Calculated properties

compound; space group; system; theory; remark; result; lab value
tetragonal PdNi4Cu4; I4/mmm, tetragonal; (001) face, film thickness 3.5 Å; DFT-r2SCAN; -; highest spin moment of any atom 0.762 μ_B; -
tetragonal SrLa4Te5; I4/mmm, tetragonal; (100) face, film thickness 4.5 Å; DFT-HSE06; -; density of states within about 0.2 eV of the Fermi energy 0.817 states/eV per atom; -
HgSnBi2; -; (11-20) film, about 9 Å thick ({110} on the underlying cubic axes), with Cd for the outermost Hg; AM05; doubtful; density of states within about 0.2 eV of the Fermi energy 0.582 states/eV per atom; -
monoclinic CaMg5AlIn; C2/c, monoclinic; -; DFT-r2SCAN; -; heat of formation -0.13 eV per atom; -
monoclinic RbPO3; P21/c, monoclinic; -; DFT-HSE06; -; volume 17.1 Å³ per atom; volume 16.50 Å³/atom (diffraction)
tetragonal MoPt9In2; P4/mmm, tetragonal; substitutional Zn impurity at the Pt site (site 3 of 4), sublattice concentration 1/18; DFT-r2SCAN; -; energy of substitution 0.00 eV; -
rhombohedral MnIr2Al4; R-3m, rhombohedral; (0001) face, film thickness 6.7 Å; optB88-vdW; doubtful; magnetic moment per atom 0.44 μB per atom; -
hexagonal TaNiGe; P-62m, hexagonal; neutral Ni on the Ta site, 27-atom cell, μi = μi(pure element); DFT (LDA); doubtful: it includes the strain energy of another functional's geometry; E_form 0.55 eV; -
Ni3N; P6322; P substituting for N, 1 in 6; SOGGA; -; density of states within about 0.4 eV of the Fermi energy 0.669 states/eV per atom; -
TaNb2W8; C2/m; -; DFT-r2SCAN; -; volume 16.4 Å³ per atom; -
rhombohedral BeCd4SSe4; R3m, rhombohedral; (11-20) face, film thickness 4.1 Å; DFT-r2SCAN; -; ionization potential (IP) 6.21 eV; -
CaMg6Y2; P-31m; -; DFT-r2SCAN; -; "a-axis length 9.043 Å; lattice parameter c 3.465 Å"; -